DFT results

## B4TaZr in R-3m
DFT (r2SCAN) results
shear modulus G: 241 GPa
Young's modulus E: 556 GPa

## molybdenum(III) oxide (Mo2O3) in R-3c
Boltzmann equation in r2SCAN+U results
remark: without scattering by spins
ratio of maximum to minimum directional lattice thermal conductivity at 300 K from the Boltzmann transport equation with r2SCAN+U: 1.66
r2SCAN+U BTE phonon thermal conductivity κ_ph in the direction of poorest heat conduction at 300 K: 23.68 W/(m·K)
average lattice thermal conductivity at 300 K (r2SCAN+U): 28.88 W/(m·K)

## Sb2Zn in P21/c
r2SCAN+rVV10 results
average volume per atom: 30 A^3/atom

## germanium diselenide (GeSe2) in Ibam
r2SCAN+D4 with independent particles and HSE06's gap results
spread of the absorption onset energy E_onset between polarisations: 0.15 eV
theoretical maximum solar cell efficiency for a film 500 nm thick: 7.3 %
high-frequency dielectric constant ε_∞ in the independent-particle approximation: 5.85
α at λ = 589 nm: 0.02 per μm

## orthorhombic platinum monogermanide
DFT (r2SCAN) results
blueshift of the highest-frequency Raman-active mode under 1% linear compression: 9.50 cm^-1

## Ba3S6Sc2 in R-3c
DFT (r2SCAN) results
average volume per atom: 26 A^3/atom

## AgNbS2 in R3m
hybrid DFT (HSE06) results
calculated minimum direct band gap: 1.41 eV
calculated SOC-corrected band gap: 0.32 eV

## ordered AgGeSbSe2.5S0.5 in Pc, (13-2) surface
DFT (r2SCAN) results
remark: perhaps lowered by a distortion
E_surf: 0.3 J/m^2

## AgInRb2Sb2 in Ibam
r2SCAN+rVV10 results
compression modulus: 25 GPa

## AlCo4Fe5 in P4/m
DFT (r2SCAN) results
formation energy: -0.2 eV atom⁻¹

## LaOS in Cmce
DFT (r2SCAN) results
clamped-ion permittivity ε_∞ computed with the r2SCAN functional: 5.32

## tetragonal strontium molybdate
Boltzmann equation in r2SCAN+U results
relative coherence contribution to the lattice thermal conductivity at 300 K (r2SCAN+U): 7 %
ratio of maximum to minimum directional lattice thermal conductivity at 300 K from the Boltzmann transport equation with r2SCAN+U: 1.16
r2SCAN+U BTE phonon thermal conductivity κ_ph in the direction of poorest heat conduction at 300 K: 3.33 W/(m·K)
r2SCAN+U average phonon linewidth-to-frequency ratio at 300 K: 2.1 %
Tr(κ_ph)/3 at 300 K from the phonon Boltzmann equation at the r2SCAN+U level: 3.69 W/(m·K)
experiment: thermal conductivity 4.2 W/(m K) (in the basal plane, 300 K)

## magnesium orthostannate (Mg2SnO4) in Cmmm
r2SCAN+rVV10 results
crystal density: 4.79 g cm⁻³
formation energy ΔE_cp relative to the most competing phases: 126 meV atom⁻¹
crystal binding energy relative to isolated atoms: 5.07 eV atom⁻¹
experiment: Mg2SnO4 (Fd-3m): density 4.74 g/cm³

## Ca2Hf2N3 in R-3m, spin-orbit: if heavy
the Boltzmann equation for a metal (r2SCAN, scaled by Ziman's formula, with PBEsol's spin-orbit correction) results
phonon-limited resistivity at 77 K from the Ziman formula (r2SCAN, including any spin-orbit correction): 2.15 μΩ cm

## Ga2NiZn in P42/mnm
DFT (r2SCAN) results
crystal density: 7.24 g cm⁻³
formation energy ΔE_cp relative to the most competing phases: 56 meV atom⁻¹
crystal binding energy relative to isolated atoms: 3.17 eV atom⁻¹
DOS at E_F: 0.26 per eV per atom

## Cu5O8V2 in P21/c
r2SCAN+U results
compression modulus: 52 GPa

## TiNb2O6 in P321
DFT (r2SCAN) results
formation energy: -2.9 eV atom⁻¹

## Ga2OF4 in P-3c1
DFT (r2SCAN) results
total magnetic moment per atom: 0.0 μ_B/atom

## Br5Ca2Na in Cmcm
hybrid DFT (HSE06) results
formation energy: -2.1 eV atom⁻¹

## terbium chromate(V) (TbCrO4) in I41/amd, (310) surface
r2SCAN+rVV10 results
E_surf: 0.9 J/m^2

## InNb6Sb in Pm-3, (111) surface
DFT-PBEsol results
electron work function: 3.8 eV

## Sc2Mo3O12 in R-3c
DFT (r2SCAN) results
calculated band gap: 4.0 eV

## Nb2Ni in Fmmm
r2SCAN, quasi-harmonic to first order results
α_V/3 at 300 K (r2SCAN): 8.5 10⁻⁶/K
r²SCAN mean coefficient of linear thermal expansion (CLTE) between 300 and 1000 K: 9.0 10⁻⁶/K
Grüneisen γ (300 K, r²SCAN): 1.86
r2SCAN thermal pressure coefficient at 300 K: 4.81 MPa/K

## Cu2Li2LuTe4 in P-3m1, gap: HSE06
r2SCAN+D4, with independent particles results
thickness for OD 3 at 193 nm: 52 nm
film RI at 193 nm: 2.01
thin-film extinction coefficient (k) at λ = 193 nm: 2.04

## GeRu2Zr in Fm-3m
DFT (r2SCAN) results
shear modulus G: 106 GPa
Young's modulus E: 276 GPa

## CaGeN2 in P212121
r2SCAN+U results
formation energy: -0.8 eV atom⁻¹

## magnesium germanium nitride (MgGeN2) in I-42d
DD-RSH-CAM with spin-orbit coupling results
calculated excess of the smallest direct bandgap over the fundamental bandgap at the DD-RSH-CAM level: 0.00 eV

## Ag3Au3Ge10P12 in R3m
DFT (r2SCAN) results
total magnetic moment per atom: 0.0 μ_B/atom

## S6V3W in P6322
r2SCAN+rVV10 results
crystal density: 5.35 g cm⁻³
formation energy ΔE_cp relative to the most competing phases: 97 meV atom⁻¹
crystal binding energy relative to isolated atoms: 5.27 eV atom⁻¹

## strontium zirconium selenide (SrZrSe3) in Pnma
HSE06 with independent particles, at long wavelengths results
static birefringence Δn (HSE06, IPA): 0.181
zero-frequency refractive index n(0) from HSE06 bands in the IPA: 2.80

## Cs2PtC18H18Cl6 in P-3m1
the Bethe-Salpeter equation (on r2SCAN's bands) results
S_1 exciton binding energy (BSE): 0.614 eV
energy difference ΔE between the first non-dark singlet state and the lowest singlet state: 614 meV
singlet–triplet energy gap ΔE_ST: 343.1 meV

## CaV4O11 in C2/m, (100) surface
DFT (r2SCAN) results
VBM depth below vacuum: 8.7 eV